{"formula": "Ba3Pd2Ge4(110) surface", "sg": "C2/m, no. 12", "case": "4.0 Å film", "xc": "HSE12s", "computed smallest direct gap [eV]": 0.161}
{"formula": "ordered Cd0.2Hg0.8S0.4Se0.6", "sg": "Imm2, no. 44", "xc": "HISS", "computed smallest direct gap [eV]": 0.660}
{"formula": "YHBrI", "sg": "P63mc", "xc": "HSE06+D3", "computed smallest direct gap [eV]": 4.289}
{"formula": "Cd2ZnS3(10-10) surface", "sg": "P63mc, no. 186", "case": "6.9 Å film", "xc": "HSE06", "computed smallest direct gap [eV]": 2.741}
{"formula": "ordered Ge0.4Si0.6(001) surface", "sg": "C2/c, no. 15", "case": "9.3 Å film, hydrogen-capped", "xc": "PBEsol", "computed smallest direct gap [eV]": 1.754}
{"formula": "MgZn2SSe2(11-20) surface", "sg": "P3m1, no. 156", "case": "6.0 Å film", "xc": "HSE06", "computed smallest direct gap [eV]": 3.305}
{"formula": "ordered Cd0.2Zn0.8Te(100) surface", "sg": "I-4, no. 82", "case": "14.6 Å film", "xc": "HSE06", "computed smallest direct gap [eV]": 1.993}
{"formula": "monoclinic sodium hexafluoroscandate", "xc": "LDA", "computed smallest direct gap [eV]": 6.677}
{"formula": "GaAl2BN4(100) surface", "sg": "I-4, no. 82", "case": "10.6 Å film", "xc": "HSE06", "remark": "doubtful: a missing or small moment may come from starting with too little spin, or none", "computed smallest direct gap [eV]": 0.599}
{"formula": "HfRuCoAl", "sg": "F-43m, no. 216", "xc": "HSE06", "computed smallest direct gap [eV]": 0.565}
{"formula": "SrIrGaO6(11-20) surface", "sg": "P312, no. 149", "case": "10.3 Å film", "xc": "HSE06", "computed smallest direct gap [eV]": 0.906}
{"formula": "calcium oxide (CaO)", "sg": "P63/mmc, no. 194", "xc": "HISS", "computed smallest direct gap [eV]": 5.330, "expt.": "CaO (phase not stated): smallest direct gap = 6.88 eV (2 K, at X)"}
{"formula": "LaTaN2O", "sg": "Pbcm, no. 57", "xc": "HSE06", "computed smallest direct gap [eV]": 2.534, "expt.": "LaTaN2O (alloy, Imma): band gap = 2.0 eV (optical measurement)"}
{"formula": "CaAg2SnS4", "sg": "I-42m", "case": "(100) surface, 6.1 Å film", "xc": "HSE06", "computed smallest direct gap [eV]": 2.609}
{"formula": "ordered CdS0.75Te0.25(010) surface", "sg": "Cm, no. 8", "case": "10.6 Å film", "xc": "vdW-DF3-opt1", "computed smallest direct gap [eV]": 1.345}
{"formula": "GaF3", "sg": "R-3c", "case": "(10-10) surface, 4.3 Å film", "xc": "HISS", "remark": "doubtful: the cells may differ in a second way, such as a distortion that only some of them made, so their differences needn't come from the stated change", "computed smallest direct gap [eV]": 8.377, "expt.": "bulk GaF3 (R-3c): band gap = 9.8 eV"}
{"formula": "BiSbSe2Te", "sg": "R3m", "case": "sheet, 1 layer", "xc": "r²SCAN+D4", "computed smallest direct gap [eV]": 1.349, "expt.": "bulk BiSbSe2Te (tetradymite solid solution, R-3m): band gap = 0.3 eV (77 K, scanning tunneling spectroscopy)"}
{"formula": "ordered Cd0.8Hg0.2Te(010) surface", "sg": "Cm, no. 8", "case": "9.2 Å film", "xc": "HSE06", "computed smallest direct gap [eV]": 1.951, "expt.": "bulk Cd0.8Hg0.2Te (alloy, F-43m): band gap = 1.05 eV (300 K, optical transmission)"}
{"formula": "Si", "sg": "P21/m", "xc": "HISS", "computed smallest direct gap [eV]": 1.035, "expt.": "Si (Fd-3m): smallest direct gap = 3.48 eV"}
{"formula": "MgCd2STe2(010) surface", "sg": "Imm2, no. 44", "case": "19.9 Å film", "xc": "HSE06", "computed smallest direct gap [eV]": 2.104}
{"formula": "CsLaTe2(11-20) surface", "sg": "R3m, no. 160", "case": "7.0 Å film", "xc": "r2SCAN", "computed smallest direct gap [eV]": 1.656}
{"formula": "YCuO3", "sg": "Pbcm", "case": "(010) surface, 6.1 Å film", "xc": "r²SCAN+rVV10", "computed smallest direct gap [eV]": 1.239}
{"formula": "scheelite-type SrZnF4", "xc": "HSE06", "computed smallest direct gap [eV]": 7.441}
{"formula": "Bi3SbS6(100) surface", "sg": "Cmc21, no. 36", "case": "10.9 Å film", "xc": "N12", "remark": "doubtful: the cells may differ in a second way, such as a distortion that only some of them made, so their differences needn't come from the stated change", "computed smallest direct gap [eV]": 1.824}
{"formula": "ordered Mg0.25Zn0.75Se0.75Te0.25(11-20) surface", "sg": "R3m, no. 160", "case": "10.3 Å film", "xc": "HSE06", "computed smallest direct gap [eV]": 2.617}
{"formula": "Pb2HgO2Cl2", "sg": "C2/m, no. 12", "xc": "HSE03", "computed smallest direct gap [eV]": 3.306}
{"formula": "bismuth indate (BiInO3)", "sg": "R3c, no. 161", "case": "(11-20) face, 11.7 Å film", "xc": "HSE06", "computed smallest direct gap [eV]": 3.698}
{"formula": "indium(III) telluride (In2Te3)", "sg": "R-3c, no. 167", "case": "(10-11) face, 6.1 Å film", "xc": "HSEsol", "computed smallest direct gap [eV]": 1.472, "expt.": "bulk In2Te3 (F-43m): smallest direct gap = 1.14 eV (298 K)"}
{"formula": "SrGeF6", "sg": "R-3m", "case": "(11-20) surface, 7.1 Å film", "xc": "HSE06", "computed smallest direct gap [eV]": 8.474}
{"formula": "KCuCl2", "case": "(11-20)-oriented slab, about 10 Å thick (on the ordered crystal's own axes)", "xc": "HISS", "computed smallest direct gap [eV]": 5.483}
{"formula": "Hf2ZrS4Se2", "sg": "C2", "xc": "LDA", "computed smallest direct gap [eV]": 1.286}
{"formula": "TiRuO3", "sg": "P21/m", "xc": "HSE06", "computed smallest direct gap [eV]": 2.241}